In₃Ga₂Te₃Se₂ in I4/mmm, (100) surface plane, film thickness 8.3 Å by HSE06 -> DOS near EF (about ±0.2 eV) 0.096 states/eV per atom
TaOsSb in F-43m, (110) surface plane, film thickness 10.9 Å by r2SCAN+SOC (remark: doubtful) -> vacuum work function 4.26 eV
Sc₂IrCo₃ in R-3m by optPBE-vdW -> DOS near EF (about ±0.4 eV) 1.306 states/eV per atom
ZrPdIn₂ in P4/mmm, Inᵢ (q = 0) defect, supercell of 32 atoms by r2SCAN+SOC -> DOS near EF (about ±0.4 eV) 0.419 states/eV per atom
Y₄MnGe₈ in Pmm2 by PBEsol -> DOS near EF (about ±0.4 eV) 0.516 states/eV per atom, spin polarization P close to the Fermi level -14.32 %, largest local spin magnetic moment μ_spin 1.932 μ_B
CoRhCu₂Al₄ in Cmm2 by HSE12s (remark: doubtful: it includes the strain energy of another functional's geometry) -> mixing energy relative to RhCuAl₂ and CoCuAl₂ in the Cmme structure 9.099 meV atom⁻¹
CrGe, film, in (10-10) orientation,, approx. thickness 12 Å, Sn instead of the outermost Ge by PBEsol -> DOS near EF (about ±0.2 eV) 0.935 states/eV per atom, spin polarization P close to the Fermi level 3.11 %, largest local spin magnetic moment μ_spin 0.207 μ_B
Ti₂Ru in I4/mmm, (100) surface plane, film thickness 7.6 Å by r2SCAN -> surface energy per unit area 2.65 J m-2
Sc₃As₂Se in Immm, (001) surface plane, film thickness 11.5 Å by HSE06 -> DOS near EF (about ±0.2 eV) 0.391 states/eV per atom
Co₈CuIrAl₁₀ in P2/m by SevenNet-l3i5 (machine-learned potential) -> volume per atom 12.0 Å³ per atom
YFeF₆ in Fm-3m, (001) surface plane, film thickness 8.2 Å by LDA+U -> largest local spin magnetic moment μ_spin 4.295 μ_B
TaAl₇ in Fm-3m, V_{Al} (q = 0) defect (next to 12 Al), supercell of 64 atoms, under aluminum-rich conditions by HSE06 (remark: doubtful: it includes the strain energy of another functional's geometry) -> E_f -0.40 eV
NaLiMn₂Cl₆ in R3 by HSE06 (remark: doubtful: it includes the strain energy of another functional's geometry) -> mixing energy relative to NaMnCl₃ and LiMnCl₃ in the R-3 structure 4.570 meV atom⁻¹
Al8P2As3Sb3 in Cm, Se substituting for Sb (site 1 of 3), 1 in 12 by r2SCAN (remark: doubtful) -> ΔE_sub -0.41 eV
Ti2MoPd in Fm-3m, neutral Pd vacancy, 32-atom cell, from the pure elements by PET-OMAD-S (machine-learned potential) -> E_f 3.21 eV
LaRh₂P₂ in P4/nmm by rVV10 (remark: doubtful: it includes the strain energy of another functional's geometry) -> ΔEf -1.03 eV per atom
NbRuCo, (11-20) film, about 8 Å thick by rev-vdW-DF2 -> DOS near EF (about ±0.2 eV) 0.799 states/eV per atom
K2P2O5F2 in C2/c, Sb substituting for P, 1 in 8 by PBE0 -> calculated widest gap in the density of states around EF 5.872 eV, calculated E_gap (HOMO-LUMO) 5.872 eV
NiCu3 in P4/mmm, (110) surface, 5.3 Å film by LDA -> vacuum work function 5.11 eV
ScPdAuAg in I-4m2, (100) surface plane, film thickness 4.0 Å by HSE06 -> vacuum work function 4.36 eV
Hf₂PtSi₃ in Fmmm by WC -> DOS near EF (about ±0.4 eV) 0.321 states/eV per atom
CaMn₂Bi₂ in P2₁/m, (010) surface plane, film thickness 8.1 Å by HSE06 (remark: not the ground state) -> calculated band gap 0.00 eV
Mg₅Ag₂Zn in Pbam, Cu_{Zn} defect, 1 out of 4 by r2SCAN -> unit cell dimension a 5.856 angstrom, lattice constant b 11.16 angstrom, cell parameter along the c axis 4.582 angstrom, mean dopant-site bond length (CN = 8) 2.749 angstrom, lattice volume change on a per-atom basis -0.700 %
AlSb, Ta_{Al} defect, 1 out of 27 by r2SCAN+D3(BJ)-ATM -> total spin moment ms of the cell 2 μ_B, largest local spin magnetic moment μ_spin 1.268 μ_B
InAl₃Sb₄ in R3m, (11-20) surface plane, film thickness 8.8 Å by r2SCAN -> ionization energy 5.04 eV
Y4ScAs5 in I4/m, Hf substituting for Sc, 1 in 4 by HSE06 -> DOS near EF (about ±0.4 eV) 0.093 states/eV per atom
Sr₃FeCu₂O₉ in P-3, V_{Cu} (q = 0) defect, supercell of 45 atoms by PBEsol+DMFT -> largest screened d-shell local moment in the paramagnetic phase 2.841 μ_B, maximum short-time (τ = 0) d-shell moment 3.118 μ_B
Ti₅WRu₄ in P4/mmm, Ti_{W} (q = 0) defect, 40-atom cell, chemical potentials of the pure elements by PET-OMAD-S (machine-learned potential) -> E_f -0.10 eV
VIr₆Rh in P4/mmm, Ta_{V} defect, 1 out of 4 by r2SCAN+SOC -> DOS near EF (about ±0.4 eV) 0.878 states/eV per atom
CuCNS in P63mc, Sb substituting for Cu, 1 in 8 by optB86b-vdW (remark: doubtful: it includes the strain energy of another functional's geometry) -> ΔE_sub 2.49 eV
Cu2Bi2O2SSe in P4mm, sheet, 3 layers by rVV10 -> calculated band gap 0.00 eV; vs experimental value: bulk BiCuOS0.5Se0.5 (alloy, P4/nmm): band gap = 0.89 eV (infrared diffuse reflectance)
Ta4WTe10 in Cm, neutral Te vacancy (site 2 of 10), 45-atom cell, from the pure elements by HSE06 (remark: doubtful: it includes the strain energy of another functional's geometry) -> E_f 1.32 eV